First-principles data

With r2SCAN linear response, we obtain for MnInSn₂Te₂ in #164 a paramagnetic Curie temperature θp from linear-response theory of -1194 K.
Calculations on CaAlBO₄ in #82 with PBE yield a ΔHf of -2.7 eV atom⁻¹.
Calculations on Ba₃Er₄O₉ in #146 with PBEsol yield a cell volume per atom of 16 Å3/atom. When it is measured, the volume is 16.76 Å³/atom (diffraction).
With PBEsol, we obtain for EuBeSiO₄ in #82 a Hubbard-I f-to-conduction-band excitation energy of 3.5 eV.
With HSE06+D3, we obtain for CuSbTeSe in P3m1 a net spin moment of 0.0 Bohr magnetons per atom.
Calculations on Bh CoPt with r²SCAN yield a density of 15.78 g/cc, an energy above the convex hull of competing phases of 91 meV per atom, a cohesive energy of 5.25 eV atom⁻¹ and a total DOS at the Fermi energy of 0.85 per eV per atom. When CoPt (P4/mmm) is measured, the density is 15.5 g/cm³.
With r²SCAN, we obtain for Mg₄MnS₅ in #139 a cell volume per atom of 18 Å3/atom.
Calculations on K₃Au₃Sb₂ in #166 with r2SCAN+rVV10 yield a density of 6.71 g/cc, an energy above the convex hull of competing phases of -31 meV per atom and a cohesive energy of 2.98 eV atom⁻¹.
Calculations on CsSnBi in #44 with r2SCAN+rVV10 yield a net spin moment of 0.0 Bohr magnetons per atom.
Calculations on B2 NiAl in Pm-3m with PBE yield a density of 5.88 g/cc, an energy above the convex hull of competing phases of -51 meV per atom, a cohesive energy of 4.75 eV atom⁻¹ and a total DOS at the Fermi energy of 0.42 per eV per atom. Experimentally, it has a density of 5.9 g/cm³ (298 K).
Calculations on LiTi2O3 in Immm with r²SCAN yield a ΔHf of -2.8 eV atom⁻¹.
Calculations on YMgB₄ in #65 with r²SCAN yield a cell volume per atom of 11 Å3/atom.